{"compound": "Ba2P", "space_group": "Cmce", "method": "r2SCAN+rVV10", "enthalpy of formation [eV per atom]": -1.03}
{"compound": "Ca3NS", "space_group": "C2/c", "method": "r2SCAN", "enthalpy of formation [eV per atom]": -1.44}
{"compound": "rock-salt VN", "space_group": "Fm-3m", "method": "PBE0", "enthalpy of formation [eV per atom]": -1.34, "experimental value": "formation enthalpy -217.9 kJ/mol, or -1.129 eV/atom (298 K, Kubaschewski thermochemical tables)"}
{"compound": "NpNCl", "space_group": "R-3m", "method": "r2SCAN+rVV10", "enthalpy of formation [eV per atom]": -2.02}
{"compound": "La6Al2C", "space_group": "Fm-3m", "method": "r2SCAN", "enthalpy of formation [eV per atom]": -0.28}
{"compound": "Tl3CrTi2S6", "space_group": "C2/m", "method": "r2SCAN", "enthalpy of formation [eV per atom]": -1.08}
{"compound": "K2AmO3", "space_group": "C2/m", "method": "r2SCAN", "enthalpy of formation [eV per atom]": -2.33}
{"compound": "Fe2OsCl8", "space_group": "P-1", "method": "r2SCAN+U+rVV10", "enthalpy of formation [eV per atom]": -0.91}
{"compound": "SmCuAl", "space_group": "P-62m", "method": "r2SCAN", "enthalpy of formation [eV per atom]": -0.45}
{"compound": "Np3O8", "space_group": "Cmmm", "method": "r2SCAN", "enthalpy of formation [eV per atom]": -3.15}
{"compound": "BaSm2Ti4O12", "space_group": "Pm", "method": "r2SCAN0", "enthalpy of formation [eV per atom]": -3.58}
{"compound": "Sm4N2S3", "space_group": "C2/m", "method": "r2SCAN", "enthalpy of formation [eV per atom]": -2.17}
{"compound": "rhombohedral SbI3", "space_group": "R-3", "method": "revTPSS", "remark": "it relaxed far from the starting structure", "enthalpy of formation [eV per atom]": -0.35, "experimental value": "formation enthalpy -23 kcal/mol (BiI3 type, 298 K)"}
{"compound": "CeYCu2O2Se2", "space_group": "P4mm", "method": "r2SCAN", "enthalpy of formation [eV per atom]": -2.17}
{"compound": "K2TlNp2O7", "space_group": "Cc", "method": "r2SCAN", "enthalpy of formation [eV per atom]": -2.63}
{"compound": "La2CuCoO6", "space_group": "P21/c", "method": "r2SCAN+U", "enthalpy of formation [eV per atom]": -2.41}